First-principles data

| Formula | Symmetry | System | expt. | Theory | Remark | Result |
|---|---|---|---|---|---|---|
| rhombohedral ClF6Na3Sn2 | R-3c, No. 167 | at the r²SCAN equilibrium geometry | - | HISS | - | calculated smallest direct gap 4.86 eV |
| CeRh3 | Pm-3m | - | - | PET-OMATPES (a learned potential that was trained on r2SCAN), at its own relaxed structure and not DFT's | - | formation energy from the elements -0.66 eV atom⁻¹ |
| trigonal BiTeI (bismuth telluride iodide) | P3m1, No. 156 | - | a = 4.31, c = 6.83 Å (CdI2 type (C6)) | DFT (PBE) | - | unit-cell parameter a 4.427 Å; lattice constant c 7.580 Å |
| α-calcium | - | - | longitudinal speed of sound 4.18 km/s (fcc (A1), 348 K), transverse speed of sound 2210 m/s (fcc (A1), 348 K), Debye temperature 226 K (calorimetric, fitted to heat capacity curve) | r2SCAN+D3 | - | longitudinal sound velocity 4.38 km s⁻¹; transverse sound velocity 2.40 km s⁻¹; T_Debye 219 K |
| Ti3SiC2 | P63/mmc | - | volume 12.06 Å³/atom (diffraction) | r2SCANh | - | average volume per atom 11.9 A^3/atom |
| rhombohedral CrBr3 (chromium(III) bromide) | R-3, No. 148 | - | - | r2SCAN+rVV10 | the highest of several in any direction; with HSE06's ε∞ | zone-center LO phonon frequency 314 cm^-1 |
| PbCl2-type thorium(IV) sulfide | Pnma, No. 62 | - | volume 22.25 Å³/atom (diffraction) | LAK | - | average volume per atom 23.5 A^3/atom |
| alpha-niobium dioxide | - | - | electronic permittivity 7.4 (low-temperature tetragonal, along c, 298 K, IR reflectance oscillator fit) | PBE0 | - | electronic part of the relative permittivity (εel) 6.68 |